DFT results

According to optB86b-vdW, Pd4InGaAl4 (C2/m) (-2% uniaxial strain parallel to [001]) has a density of states within about 0.2 eV of the Fermi energy of 0.258 states/eV per atom.

According to DFT (r2SCAN), Pt4SiGe (Imma) (remark: without LO-TO splitting) has a highest optical phonon frequency at Γ of 452 1/cm.

According to DFT (r2SCAN), MgPdNiIn (F-43m) has an electron-phonon mass enhancement parameter λ of 0.321 and a mean free path le of conduction electrons at room temperature of 14.13 nm.

According to DFT (r2SCAN), post-perovskite MgGeO3 (remark: without LO-TO splitting) has a highest optical phonon frequency at Γ of 754 1/cm. In the lab, MgGeO3 (R-3) shows a highest zone-centre phonon of 719 cm⁻¹ (powder, 293 K, Raman spectroscopy).

According to evGW0@r2SCAN, 4H-SnS2 has a calculated minimum direct energy gap of 2.901 eV. In the lab, SnS2 (P-3m1) shows a smallest direct gap of 2.88 eV (optical measurement).

At the DFT (LDA) level, ScGaN2 (R-3m) shows an average volume per atom of 10.0 A^3/atom.

According to DFT (PBEsol), Cr8MgGa (P-1) has an aggregate compressional wave velocity VP of 6.938 km s⁻¹, a shear sound speed (polycrystalline) of 3.649 km s⁻¹ and an elastic-constant Debye temperature TD of 532.0 K.

According to DFT (PBEsol), SrLaPd4As4 (Cmmm) has a La–neighbour distance averaged over the 16 closest atoms of 3.327 Å.

According to MS-PBEl, Cr4Ru (I4/m) has an average volume per atom of 11.7 A^3/atom.

According to DFT (PBEsol), CsAcO2 (P63/mmc) has an average volume per atom of 22.1 A^3/atom.

At the DFT (PBEsol) level, AgCoP (F-43m) (with the lattice vectors of RhCoP) shows a density of states within about 0.2 eV of the Fermi energy of 0.823 states/eV per atom, a mean Fermi speed of 4.362 10⁵ m/s and a highest spin magnetic moment among all atomic sites of 0.000 μ_B.

According to optB86b-vdW, SnPbSeTe (C2) has an average volume per atom of 31.1 A^3/atom.